Simulation summary

Within DFT (r2SCAN), Ca2Te3O8 (C2/c, #15) is found to have a formation energy per atom of -1.89 eV/atom.
Zn2TiO4 (dizinc titanate) (Pnma, #62) was studied in DFT (r2SCAN), where its calculated band gap Eg equals 3.62 eV. In the lab, Zn2TiO4 (cubic inverse spinel, Fd-3m) shows an optical gap of 3.56 eV (direct Tauc plot, phase assigned within multiphase powder, diffuse reflectance Tauc plot).
Within r2SCAN+rVV10, the (20-1) facet of Ga2Se5 (C2/m, #12) is found to have an E_vac − E_VBM of 5.52 eV.
Within a learned potential, Reuss's bound at 300 K, on a structure that the potential relaxed and DFT didn't, hexagonal pentatitanium trisilicide is found to have a MLIP-predicted bulk modulus (Reuss average) at 300 K of 139.2 GPa. In experiments on Ti5Si3 (P63/mcm), the bulk modulus is 140 GPa (single crystal, Hill average of elastic constants measured by resonance).
Within DFT (r2SCAN), a neutral N vacancy (V_N) in Zr6ON2 (Pnnm, #58) is found to have a vacancy-induced change in total magnetic moment of 0.00 μ_B.
Ta2Mo2O11 (R-3m) was studied in DFT (r2SCAN), where its high-frequency dielectric constant ε∞ (r2SCAN) equals 4.15.
Within DFT (r2SCAN), corundum-type Mg4Ta2O9 is found to have a net magnetization of 0.00 Bohr magnetons per atom.
The (105) facet of alpha-ThSi2-type lanthanum digermanide was studied in RPBE, where its RPBE-calculated nitrogen adsorption energy ΔE_N* equals -0.23 eV.
Pd3Te8 (R-3, #148) was studied in DFT (r2SCAN), where its density equals 7.89 g/cm³, its E_compound − E_competing phases equals 42 meV/atom, its cohesive energy (E_coh) equals 3.00 eV/atom and its total DOS at the Fermi energy equals 0.48 per eV per atom.
Within r2SCAN+U+rVV10, Sc2V2O7 (C2/m) is found to have a calculated band gap Eg of 0.71 eV.
Y3ReB7 (Cmcm, #63) was studied in DFT (r2SCAN), where its net magnetization equals 0.00 Bohr magnetons per atom.
Within r2SCAN+U, CuTiO3 (copper(II) titanate) (P-1, #2) is found to have a bulk modulus B of 143 GPa.
Within DFT (r2SCAN), Sc23Al40SbO96 (C222, #21) is found to have a net magnetization of 0.00 Bohr magnetons per atom.
Within r2SCAN+U+rVV10, MnV2O5 (Cmcm, #63) is found to have a bulk modulus B of 108 GPa.
AgCuCdSiS4 (Pc, #7) was studied in DFT (r2SCAN), where its bulk modulus B equals 70 GPa.
NaGaP (C2/m, #12) was studied in hybrid DFT (HSE06), where its calculated smallest direct band-gap energy Eg,dir equals 0.91 eV.